[HSE] In₄NSbAs₂ (space group Pmm2): average volume per atom = 25.9 A^3/atom
[r2SCAN+D3(BJ)-ATM] Ba2LaTaO6 (space group R-3): average volume per atom = 16.1 A^3/atom
[r²SCAN] TaPd (space group P4/mmm): average volume per atom = 16.0 A^3/atom
[MACE-MPA-0 (machine-learned potential)] Au₃Ag (space group Cmmm): average volume per atom = 18.0 A^3/atom
[r²SCAN] Ni₃In₂Bi (space group P6/mmm): average volume per atom = 17.6 A^3/atom
[DFT-LDA] ordered Fe₃Sn₀.₅Ge₀.₅ (space group P4/mmm): average volume per atom = 11.9 A^3/atom
[r2SCAN+D3(BJ)] wolframite-type ScTaO₄: average volume per atom = 11.6 A^3/atom
[MACE-MPA-0 (machine-learned potential)] BaGe₂ (space group P3̄m1): average volume per atom = 28.7 A^3/atom [expt.: BaGe2 (I41/amd): volume = 27.76 Å³/atom (diffraction)]
[PET-MAD-S 1.6 (machine-learned potential)] Sc₃SiTe₂ (space group C2/m): average volume per atom = 24.1 A^3/atom
[MACE-MPA-0+D3(BJ) (machine-learned potential)] K₂PtAs₂ (space group Cmcm) (remark: doubtful: it relaxed to a cell whose proportions differ from the given one's by over 8%): average volume per atom = 26.8 A^3/atom
[rSCAN] chalcopyrite CdSnAs₂: average volume per atom = 28.3 A^3/atom
[r²SCAN] Rb₂Mg₃GeP₄ (space group C222): average volume per atom = 25.7 A^3/atom
[HSE06+D3(BJ)] WHfS4 (space group P-6m2): average volume per atom = 18.7 A^3/atom
[r²SCAN] Pd₃PtAg₄ (space group C222): average volume per atom = 16.0 A^3/atom
[SevenNet-l3i5 (machine-learned potential)] MgZrNi₂ (space group Amm2): average volume per atom = 16.1 A^3/atom
[GGA-PBEsol] Cd₈S₂Te₃Se₃ (space group P1): average volume per atom = 29.3 A^3/atom